With DFT (LDA), we obtain for ScInGa2O6 (R3) a calculated width of the largest electronic gap close to EF of 2.719 eV and a calculated HOMO-LUMO energy gap ΔEHL of 2.719 eV.

Calculations on a sheet of HfSn2Se6 (C2/m) (2 layers) with DFT-PBE yield a directionally averaged hole effective mass (harmonic mean) of 0.272 m_e.

Calculations on the alpha-Sr2VO4(001) surface (I4/mmm) (thickness t = 12.6 Å) with DFT-r2SCAN yield an average nearest-neighbor distance ⟨dNN⟩ of 2.112 angstrom, a separation of the film's two opposite outermost atomic planes of 10.31 angstrom and a smallest interatomic separation of 1.897 angstrom.

In the lab, LiCoO2 (R-3m) shows a = 2.817, c = 14.045 Å (layered rhombohedral) and a density of 5.2 g/cm³ (α-NaFeO2 type, theoretical (fully dense) value). With DFT-PBEsol, we obtain for O3-lithium cobalt dioxide an a of 2.815 angstrom, a lattice constant c of 13.80 angstrom, a mass per unit volume of 5.149 g/cc, an average nearest-neighbor distance ⟨dNN⟩ of 1.951 angstrom and a smallest interatomic separation of 1.908 angstrom.

Experimentally, MgO (Fm-3m) has an electron affinity of 0.85 eV. Calculations on the magnesium monoxide(001) surface (thickness t = 8.5 Å) with DFT-HSE06 yield an electron affinity (EA) of 1.48 eV.

With DFT-PBEsol, we obtain for a Se_C center in Hf4C3N (Pm-3m) (1/12 substitution) (remark: doubtful: the k-mesh, or the interpolation on it, may be too coarse) a DOS within ~0.4 eV of EF of 0.197 states/eV per atom.

With LAK, we obtain for the SnGe2O6(001) surface (C2/c) (thickness t = 5.3 Å) (remark: doubtful: it includes the strain energy of another functional's geometry) a surface energy γ of 1.50 J/m².

When Nb (Im-3m) is measured, the mean surface energy is 2.1 J/m² (high temperature, printed temperature unit doubtful). With EAM (force field), we obtain for the columbium(110) surface (thickness t = 14.0 Å) a surface energy γ of 2.04 J/m².

With PW91, we obtain for a V_Si⁰ center (site 6 of 6) in Ti7NiSi8 (Cm) (32-atom host supercell, chemical potentials taken from the elemental phases) (remark: doubtful: it includes the strain energy of another functional's geometry) an E_f of 2.10 eV.

With DFT-r2SCAN, we obtain for Ni2MnAl (P4/mmm) (remark: doubtful: it includes the strain energy of another functional's geometry) a ΔH_mix relative to NiAl (Pm-3m) and NiMn (Pm-3m) of 10.36 meV per atom.

Calculations on a Se_Br center (site 1 of 2) in ordered LiBr0.5Cl0.5 (Imma) (1/8 substitution) with DFT-PBEsol yield a total spin moment per cell of 1 μ_B and a maximum atom-resolved spin moment of 0.317 μ_B.

With DFT-PBEsol, we obtain for a V_Ge⁰ center (site 6 of 9) in ordered Ge0.9Si0.1 (Cm) (30-atom simulation cell, Si-rich chemical potentials) (remark: doubtful: it includes the strain energy of another functional's geometry) an E_f of 2.04 eV.

With DFT-r2SCAN, we obtain for a Si_Ti⁰ center (site 1 of 2) in Ti5SiN8 (I-4) (28 atoms/cell) a mean outward NN displacement Δr around the defect of -0.154 angstrom and a maximum change in position of a host atom of 0.155 angstrom.

As measured, Ga0.6In0.4As (alloy, F-43m) has a band gap of 0.9 eV (polycrystal, direct, n-type, extrapolated to 0 K, optical absorption). With HSE06@PBE, we obtain for the (100) surface of In2Ga3As5 (C2) (18.5 Å film) a calculated Eg (direct) of 1.433 eV.

With rev-vdW-DF2, we obtain for the ordered Mo0.5W0.5N(11-20) surface (P-6m2) (thickness t = 4.3 Å) a DOS within ~0.2 eV of EF of 0.637 states/eV per atom.

In experiments on YAlO3 (P63/mmc), the volume is 12.34 Å³/atom (diffraction). Calculations on YAlO3 (R-3c) with SevenNet-0 (machine-learned potential) yield a volume of 10.4 A^3/atom.

With DFT-PBEsol, we obtain for an As_S center in a sheet of gallium monosulfide (1/18 substitution) an energy of substitution of 2.12 eV.

With MACE-MPA-0+D3(BJ) (machine-learned potential), we obtain for a V_Mo⁰ center (site 1 of 3) in WMo3S4Se4 (P3m1) (36-atom host supercell, chemical potentials taken from the elemental phases) an E_f of 4.48 eV.

Calculations on the hexagonal ferrous telluride(11-20) surface (thickness t = 8.0 Å) with DFT-PBEsol yield a net spin moment of 0.76 μB/atom.

Calculations on an ultrathin sheet of ZrTiTe2Se2 with DFT-PBE yield a DOS within ~0.4 eV of EF of 0.339 states/eV per atom and an E_mix (reference: ZrTiSe4 and ZrTiTe4 sheets of the same type) of 9.838 meV per atom.

Calculations on the (111) surface of L12 PtAu3 (Pm-3m) (7.0 Å film) with WC (remark: doubtful: the k-mesh, or the interpolation on it, may be too coarse) yield a DOS within ~0.2 eV of EF of 0.417 states/eV per atom.

Calculations on Mn2P2S3Te3 (Cm) with rev-vdW-DF2 yield a net spin moment of 0.90 μB/atom.

With MACE-MPA-0+D3(BJ) (machine-learned potential), we obtain for ordered Hf0.5Zr0.5O2 (I4_1/a) a volume of 11.3 A^3/atom.

With DFT-PBE, we obtain for the ordered NbAs0.5P0.5(010) surface (Imm2) (thickness t = 5.1 Å) a WF of 4.41 eV.

With PBE+D3, we obtain for a neutral Se vacancy (site 2 of 4) in InGa3Se4 (P3m1) (32-atom cell, from the pure elements) (remark: doubtful: it includes the strain energy of another functional's geometry) an E_f of 3.08 eV.

Experiment gives Cr (bcc, Im-3m) a mean surface energy of 2.2 J/m². Calculations on the bcc elemental chromium(110) surface (thickness t = 4.0 Å) with DFT-PBEsol (remark: doubtful) yield a surface energy γ of 3.47 J/m².

Calculations on the tantalum tetratelluride(110) surface (P4/mcc) (thickness t = 9.2 Å) with DFT-PBEsol yield a WF of 4.11 eV.

With DFT (LDA), we obtain for the ordered W0.25Mo0.75(010) surface (Cmmm) (thickness t = 11.1 Å) (remark: doubtful) a DOS within ~0.2 eV of EF of 0.734 states/eV per atom.

Calculations on RhCo (R-3m) with DFT-PBEsol yield a DOS within ~0.2 eV of EF of 1.413 states/eV per atom, an avg. Fermi velocity vF of 3.626 10⁵ m/s and a maximum atom-resolved spin moment of 1.899 μ_B.

Calculations on a Te_Hg⁰ center (site 3 of 6) in Hg6STe5 (P3m1) (36-atom host supercell, chemical potentials taken from the elemental phases) with PBE+D3(BJ) (remark: doubtful: it includes the strain energy of another functional's geometry) yield an E_f of 1.87 eV.

With revPBE, we obtain for the ordered HgSe0.4Te0.6(100) surface (C2) (thickness t = 15.4 Å) an ionization potential of 5.25 eV.

With SevenNet-l3i5 (machine-learned potential), we obtain for HfTa2Ge6 (C222) a wavenumber of the lowest-lying optical phonon at the Brillouin zone centre (negative if imaginary) of 96.15 cm^-1.